* zinc-blende GeSi (#216), biaxial ε∥ = +1.5%, (001) plane: DFT (PBE) directional harmonic mean hole mass ⟨1/mh*⟩⁻¹ 0.112 mₑ, elastic strain energy 4.324 meV/atom, average in-plane normal stress (+ tensile, − compressive) 2.047 GPa
* YScN2 (P4/mmm): PBE+D2 average volume per atom 13.0 Å^3/atom
* GeO₈SiSn₂ (#35), biaxial ε∥ = -1.5%, (010) plane: MACE-MPA-0 (machine-learned potential) elastic strain energy 8.412 meV/atom, average in-plane normal stress (+ tensile, − compressive) -8.763 GPa
* AgH₂LiO₂ (#6): DFT (PBEsol) a 3.536 Å, b-axis lattice constant 3.263 Å, c-axis lattice parameter 5.317 Å, ρ 4.052 g cm⁻³, mean nearest-neighbor separation 1.361 Å, β angle of the conventional unit cell 96.14 deg
* tetragonal lanthanum carbide (#139): DFT (PBE) incompressibility 92 GPa; vs experiment: bulk modulus 76.3 GPa (tetragonal CaC2-type, 300 K, synchrotron powder XRD in diamond anvil cell)
* NiAs-type nickel monotelluride: DFT (PBE) density of states N(E) averaged over approximately EF ± 0.2 eV 0.636 states/eV per atom, mean magnitude of the group velocity on the Fermi surface 4.723 10⁵ m/s
* BrCl₂CsPb (#123), biaxial ε∥ = -2.4%, (100) plane: PET-OMAD-S+D3(BJ) (machine-learned potential) elastic strain energy 9.507 meV/atom, average in-plane normal stress (+ tensile, − compressive) -1.890 GPa
* GeSnO4 (P21/c), -0.8% biaxial strain in the (001) plane: HSE06@PBE calculated direct band gap 2.558 eV
* rock-salt vanadium(IV) carbide (#225): SCAN average volume per atom 8.9 Å^3/atom; vs experiment: volume 9.14 Å³/atom (diffraction)
* Pd3Au3Sn2 (Pmm2), at 4 GPa: DFT (PBEsol) density of states N(E) averaged over approximately EF ± 0.2 eV 0.386 states/eV per atom
* AgCu7O4 (P2/m), +0.75% biaxial strain in the (010) plane: DFT (PBEsol) (remark: doubtful) directional harmonic mean hole mass ⟨1/mh*⟩⁻¹ 0.848 mₑ
* MnFe3 (P2/m), +3.38% shear strain between [001] and [010]: MS2 density of states N(E) averaged over approximately EF ± 0.2 eV 0.685 states/eV per atom, mean magnitude of the group velocity on the Fermi surface 4.080 10⁵ m/s, spin polarization near the Fermi level 26.97 %, largest atomic spin magnetic moment 2.159 Bohr magnetons
* LiO₄V₂ (#11): DFT (PBE) density of states N(E) averaged over approximately EF ± 0.4 eV 0.510 states/eV per atom, spin polarization near the Fermi level 91.25 %, largest atomic spin magnetic moment 1.397 Bohr magnetons
* L10 FeNi (#123): MS2 (remark: doubtful: it includes the strain energy of another functional's geometry) formation energy from the elements -0.06 eV/atom
* AsNb₂P (#8), +2% strain applied along the [001] axis: LAK density of states N(E) averaged over approximately EF ± 0.4 eV 0.220 states/eV per atom
* SnSrZr2O6 (Amm2): vdW-DF2 (remark: doubtful: it includes the strain energy of another functional's geometry) formation energy from the elements -3.21 eV/atom